Calculated properties

r²SCAN predicts that the (010) surface of Ca2Cu (Pnma) (8.3 Å film) has a density of states within about 0.2 eV of the Fermi level of 0.722 states/eV per atom.
LDA gives cubic ZnS a volume of 19 Å³/atom. Experimentally, it has a volume of 19.84 Å³/atom (diffraction).
vdW-DF-cx predicts that substitutional Ge (GeSb) in gray antimony (Sb) (12.5% Ge) (remark: doubtful) has a density of states within about 0.4 eV of the Fermi level of 0.331 states/eV per atom.
r²SCAN predicts that the alpha-cristobalite SiO₂(001) surface (P4₁2₁2, No. 92) (21.1 Å film) has an electron affinity of 3.8 eV. When SiO2 (amorphous) is measured, the electron affinity is 0.9 eV (300 K, approximate).
PET-OMAD-S (machine-learned potential) predicts that the (100) surface of VWN2 (Imm2) (9.8 Å film) has a surface energy of 2.9 J/m2.
PBE+D3(BJ) predicts that a freestanding sheet of ZnPS₃ (C2/m, No. 12) (2 layers) has a mean distance to the nearest neighbour of 2.137 Å, a height between the outermost atoms of 9.625 Å and a mean spacing of the layers of 6.399 Å.
r²SCAN gives Al₄Ni₃Pt (R3, No. 146) (remark: doubtful) a density of states within about 0.4 eV of the Fermi level of 0.245 states/eV per atom.
GGA-PBEsol gives ordered LiMg₀.₅Hg₀.₅ (P4/mmm, No. 123) (remark: doubtful: it includes the strain energy of another functional's geometry) an energy of mixing from LiHg and LiMg in the Pm-3m structure of -44.22 meV/atom.
GGA-PBE gives the TaTiC(110) surface (Imma, No. 74) (8.7 Å film) a work function of 4.0 eV.
GGA-PBEsol gives a neutral P-on-Sb antisite defect (PSb) in ordered InSb₀.₂₅P₀.₇₅ (P4̄3m, No. 215) (32-atom cell) a mean outward shift of the defect site's first shell of neighbours of -0.186 Å and a largest shift of a host atom of 0.186 Å.
r²SCAN gives a C-for-N substitution (CN) in Cu₂NF (P4̄m2, No. 115) (25% C) a density of states within about 0.4 eV of the Fermi level of 0.298 states/eV per atom.
PET-OMat-S (machine-learned potential) gives a neutral Sr-on-Bi antisite defect (SrBi) in Bi₃Sr₄ (I4̄3d, No. 220) (28-atom cell, Bi-rich) a formation energy of 2.7 eV.
rev-vdW-DF2 predicts that a Sb-for-Te substitution (SbTe) (site 1 of 3) in ordered W₀.₅Mo₀.₅S₀.₅Te₁.₅ (P3̄m1, No. 164) (1 in 18) has a substitution energy of 1.0 eV.
r²SCAN gives the WNb₂CN₂(112̄0) surface (P3m1, No. 156) (5.9 Å film) (remark: doubtful: it includes the strain energy of another functional's geometry) a surface energy of 3.3 J/m2.
r²SCAN gives BiSrO₂Cl (Cmcm, No. 63) a volume of 20 Å³/atom.
GGA-PBEsol predicts that ordered LuTa₀.₅Nb₀.₅O₄ (P2, No. 3) has a mean electronic relative permittivity of 4.988 and a long-wavelength refractive index (mean over directions) of 2.233.
rSCAN gives a freestanding sheet of Sn₂ZrSeS₅ (remark: doubtful) an ionization energy of 6.8 eV.
PBE+D3(BJ) gives a sheet of HfSSe (P21/m) (1 layer) a cleavage energy of 0.4 J/m2.
LDA predicts that the (110) surface of chalcopyrite MgSnAs2 (I-42d) (4.3 Å film) (remark: doubtful: it includes the strain energy of another functional's geometry) has a surface energy of 0.6 J/m2.
MACE-MPA-0 (machine-learned potential) predicts that Cd2HfSiO6 (Cm) (remark: doubtful: the cell and its end members may not have kept one structure) has an energy of mixing from CdHfO3 and CdSiO3 in the Cm structure of 54.08 meV/atom.
r²SCAN predicts that the delafossite CoPdO₂(112̄0) surface (R3̄m, No. 166) (4.2 Å film) (remark: doubtful: it includes the strain energy of another functional's geometry) has a surface energy of 1.9 J/m2.
GGA-PBE gives Ag2ZnSiSe4 (I-4) a calculated band gap of 0.8 eV.
GGA-PBEsol gives the orthorhombic PtSi(001) surface (Pnma, No. 62) (5.9 Å film) a mean distance to the nearest neighbour of 2.406 Å, a distance between the film's outermost nuclei of 4.867 Å and a shortest distance between two atoms of 2.382 Å.
r²SCAN predicts that the simple cubic Ge(001) surface (10.8 Å film) has a work function of 4.3 eV. When Ge (diamond, Fd-3m) is measured, the work function is 4.7 eV ((001) face, UPS).